We ran r²SCAN on Mn3As (Pm-3n) and found that its maximum magnetic moment on an individual atom is 3.42 Bohr magnetons, its Js is 0.69 T, its unsigned degree of spin polarisation at EF is 15 % and its energy by which FM order is favored over the best competing order is -113 meV per magnetic atom.
When ReMgLa2O6 (P21/c) is calculated with r²SCAN, the V/N is 13 A^3/atom.
We ran HSE06 on Sr2Cu2PdO4Cl2 (I4/mmm) and found that its calculated minimum direct energy gap is 2.86 eV.
When LaOI (P4/nmm) is calculated with HSE06+D3, the enthalpy of formation is -3.0 eV atom⁻¹.
We ran LDA on CrTiAs (P-62m) and found that its crystallographic density Dx is 7.30 g/cm³ and its D(EF) is 0.55 per eV per atom.
When BeKP (P63/mmc) is calculated with r²SCAN, the enthalpy of formation is -0.6 eV atom⁻¹.
When SnRb (C2/c) is calculated with r²SCAN, the V/N is 44 A^3/atom. In experiments on SnRb (I41/acd), the volume is 41.50 Å³/atom (295 K, diffraction).
We ran GGA-PBE on TiCeS2 (P-3m1) and found that its V/N is 19 A^3/atom.
When HgB2O4 (P21/c) is calculated with r²SCAN+rVV10, the bulk modulus K is 35 GPa.
When Ni2O3 (Pbcn) is calculated with GGA-PBE, the crystallographic density Dx is 6.18 g/cm³, the signed distance to the hull of all other phases (positive above) is 46 meV/atom, the cohesion energy is 4.51 eV atom⁻¹ and the D(EF) is 0.55 per eV per atom. As measured, Ni2O3 (phase not stated) has a density of 4.83 g/cm³.
When Cr3Cs4Br2Cl10 (Cm) is calculated with r²SCAN+U, the V/N is 29 A^3/atom.
When Li3SCl (Pmc21) is calculated with r²SCAN, the crystallographic density Dx is 1.70 g/cm³, the signed distance to the hull of all other phases (positive above) is 89 meV/atom and the cohesion energy is 3.44 eV atom⁻¹.
When MgCoIO6 (P312) is calculated with HSE06, the calculated VBM–CBM gap is 3.9 eV.
When tetragonal BiOBr (P4/nmm) is calculated with HSE06, the calculated minimum direct energy gap is 3.30 eV and the calculated band-gap energy (incl. SOC) is 2.69 eV. Experimentally, it has a smallest direct gap of 3.0 eV (293 K, optical absorption) and an optical gap of 2.64 eV (tetragonal matlockite).
We ran r²SCAN on RbNaBe2F6 (Immm) and found that its V/N is 14 A^3/atom.
We ran r²SCAN on TlCu3O2 (P-3m1) and found that its enthalpy of formation is -0.5 eV atom⁻¹.
We ran r²SCAN on K2NiC2O6 (R-3m) and found that its net magnetization is 0.0 μB/atom.
We ran a learned potential, on a structure that the potential relaxed and DFT didn't on Na2B2TeO7 (C2/c) and found that its V_MLIP (MLIP-relaxed geometry, not DFT-relaxed) is 9.31 A^3/atom, its ΔEf with both energy and relaxation from an ML potential instead of DFT is -2.068 eV atom⁻¹ and its energy relative to competing phases from a machine-learning potential, on a geometry optimized with the potential but not with DFT is 36 meV/atom.
We ran r²SCAN+D4 on BiSbTeSe2 (R3m) and found that its V/N is 30 A^3/atom.
We ran r²SCAN on SrB2C2 (P4/mbm) and found that its enthalpy of formation is -0.4 eV atom⁻¹.
We ran r²SCAN on PdPO4 (C2/c) and found that its crystallographic density Dx is 4.89 g/cm³, its signed distance to the hull of all other phases (positive above) is 14 meV/atom and its cohesion energy is 4.64 eV atom⁻¹.
When ThNF (R-3m) is calculated with r²SCAN+rVV10, the calculated VBM–CBM gap is 2.5 eV. As measured, it has a band gap of 3.0 eV (approximate experimental value).
When CrNi3KO8 (Cm) is calculated with r²SCAN, the V/N is 10 A^3/atom.
When Ga2Cu3Y4Ge3 (P-6m2) is calculated with GGA-PBE, the enthalpy of formation is -0.6 eV atom⁻¹.